First-principles data

[GW (G₀W₀@PBEsol)] AgNCO (space group P2₁/m, monoclinic): computed widest DOS gap near the Fermi level E_F = 3.594 eV, computed energy separation between the highest filled and lowest empty states = 3.594 eV
[r2SCANh] hexagonal WSi₂, Ge_Si center, 1 out of 18: computed widest DOS gap near the Fermi level E_F = 0.521 eV, computed energy separation between the highest filled and lowest empty states = 0.521 eV [observed: WSi2 (hexagonal, P6222): band gap 0.4 eV (film, from temperature dependence of resistivity, resistivity versus temperature)]
[GW (G₀W₀@HSE06)] Cd2SSe (space group Pmm2): computed widest DOS gap near the Fermi level E_F = 1.735 eV, computed energy separation between the highest filled and lowest empty states = 1.735 eV
[HSE06] Cd₅Hg₂S₆Se (space group Imm2, orthorhombic), Ga_Cd center (site 3 of 5), 1 out of 10: computed widest DOS gap near the Fermi level E_F = 0.650 eV, computed energy separation between the highest filled and lowest empty states = 0.000 eV
[PBEsol] cubic perovskite BaZrO₃, Rh_Zr center, 1 out of 7: computed widest DOS gap near the Fermi level E_F = 2.362 eV, computed energy separation between the highest filled and lowest empty states = 0.000 eV [observed: undoped BaZrO3 (cubic perovskite, Pm-3m): band gap 4.8 eV (powder, UV-visible spectroscopy)]
[HSE06] MgZn₂SSe₂ (space group Cm, monoclinic), Te_Se center (site 3 of 4), 1 out of 8: computed widest DOS gap near the Fermi level E_F = 2.597 eV, computed energy separation between the highest filled and lowest empty states = 2.597 eV
[EV93] Li4CuBr5 (space group R3m), Cl substituting for Br (site 3 of 5), 1 in 15: computed widest DOS gap near the Fermi level E_F = 2.073 eV, computed energy separation between the highest filled and lowest empty states = 2.073 eV
[HSE06] CaRuO₄ (space group I4₁, tetragonal) (remark: doubtful): computed widest DOS gap near the Fermi level E_F = 2.045 eV
[r2SCAN+D4] Na₃Cu₂SbO₆ (space group C2/m, monoclinic), Ag_Cu center, 1 out of 6 (remark: not the ground state): computed widest DOS gap near the Fermi level E_F = 0.839 eV, computed energy separation between the highest filled and lowest empty states = 0.839 eV
[HSE06] K₃YV₂O₈ (space group P3̄m1, trigonal), Cl_O center (2-fold site), x_Cl = 4.17% (remark: doubtful): computed widest DOS gap near the Fermi level E_F = 2.923 eV
[HSE06] Rb9BaCu2Sb4 (space group P1), far pair (remark: doubtful: the moment doesn't fit the electron count, so bands are partly filled on this k-mesh): computed widest DOS gap near the Fermi level E_F = 0.597 eV, computed energy separation between the highest filled and lowest empty states = 0.000 eV, cell spin magnetic moment = 1.75 μ_B, highest spin magnetic moment among all atomic sites = 0.105 μ_B
[HSE06] Mg₃Cd₃Se₄Te₂ (space group P3m1, trigonal): computed widest DOS gap near the Fermi level E_F = 1.422 eV, computed energy separation between the highest filled and lowest empty states = 1.422 eV
[HSE06] GaAl₃PAs₃ (space group P3m1, trigonal), Sb_P center, 1 out of 4: computed widest DOS gap near the Fermi level E_F = 1.833 eV, computed energy separation between the highest filled and lowest empty states = 1.833 eV
[HSE06] PdZnF4 (space group I-4): computed widest DOS gap near the Fermi level E_F = 3.775 eV, computed energy separation between the highest filled and lowest empty states = 3.775 eV
[DD-r2SCANH] Ba₂WO₅ (space group Pnma, orthorhombic), Sr_Ba center (site 1 of 2), 1 out of 8: computed widest DOS gap near the Fermi level E_F = 5.188 eV, computed energy separation between the highest filled and lowest empty states = 5.188 eV [observed: undoped Ba2WO5 (Pnma): band gap 3.9 eV (powder, UV-vis diffuse reflectance)]
[HSE06] TlCdZrF₇ (space group Cmcm, orthorhombic), In_Cd center, 1 out of 4: computed widest DOS gap near the Fermi level E_F = 3.827 eV, computed energy separation between the highest filled and lowest empty states = 1.302 eV, cell spin magnetic moment = 1 μ_B, highest spin magnetic moment among all atomic sites = 0.332 μ_B
[r2SCANh] Mg3HgZn2Te6 (space group P3m1): computed widest DOS gap near the Fermi level E_F = 1.637 eV, computed energy separation between the highest filled and lowest empty states = 1.637 eV
[r2SCAN0] HMnNiO₃ (space group Cmc2₁, orthorhombic), V_Mn (q = 0) center, simulation box of 24 atoms: computed widest DOS gap near the Fermi level E_F = 2.600 eV, computed energy separation between the highest filled and lowest empty states = 2.600 eV, cell spin magnetic moment = 3 μ_B, highest spin magnetic moment among all atomic sites = 3.093 μ_B
[HSE06] Na₂HgBr₄ (space group Cmmm, orthorhombic), V_Br (q = 0) center (4-fold site), simulation box of 28 atoms: computed widest DOS gap near the Fermi level E_F = 2.561 eV, computed energy separation between the highest filled and lowest empty states = 0.000 eV
[HSE06] AgInPtO₄ (space group Imma, orthorhombic), Au_Ag center, 1 out of 4: computed widest DOS gap near the Fermi level E_F = 1.962 eV, computed energy separation between the highest filled and lowest empty states = 1.962 eV
[PBEsol] FrTlCl₃ (space group R3̄, rhombohedral), Ba_Fr center, 1 out of 6 (remark: doubtful: the moment doesn't fit the electron count, so bands are partly filled on this k-mesh): computed widest DOS gap near the Fermi level E_F = 1.296 eV, computed energy separation between the highest filled and lowest empty states = 0.000 eV
[HISS] scheelite-type BaWO₄, Ru_W center, x_Ru = 10%: computed widest DOS gap near the Fermi level E_F = 3.580 eV, computed energy separation between the highest filled and lowest empty states = 3.580 eV, cell spin magnetic moment = 2 μ_B, highest spin magnetic moment among all atomic sites = 1.003 μ_B
[DD-r2SCANH] RbRuCl₆ (space group R3̄m, rhombohedral), O_Cl center, 1 out of 24: computed widest DOS gap near the Fermi level E_F = 1.457 eV, computed energy separation between the highest filled and lowest empty states = 1.457 eV, cell spin magnetic moment = 3 μ_B, highest spin magnetic moment among all atomic sites = 2.057 μ_B
[HSE06] Sr₂MnAsO₆ (space group I4/m, tetragonal): computed widest DOS gap near the Fermi level E_F = 1.750 eV, computed energy separation between the highest filled and lowest empty states = 1.750 eV, highest spin magnetic moment among all atomic sites = 3.448 μ_B